r2SCAN+rVV10 predicts that hexagonal MoTe₂ has a ρ_calc of 7.57 g cm⁻³, a signed distance to the hull of all other phases (positive above) of -79 meV/atom and a crystal binding energy relative to isolated atoms of 3.98 eV atom⁻¹. In experiments on it, the density is 7.7 g/cm³ (hexagonal, 298 K) and the cohesive energy is 4.05 eV per atom (heats of formation).
HSE06 gives NaS₄YZr (P2/m, no. 10) a calculated minimum vertical gap between the valence and conduction bands of 2.00 eV.
r2SCAN+rVV10 predicts that the orthorhombic GeS (100) surface (Pnma, no. 62) has a VBM depth below vacuum of 5.07 eV. Measurements on GeS (orthorhombic layered, Pnma) find an ionisation energy of 5.74 eV (XPS).
r2SCAN predicts that the (112) surface of YMn2B6 (Immm) has a surface energy per unit area of 2.68 J/m2.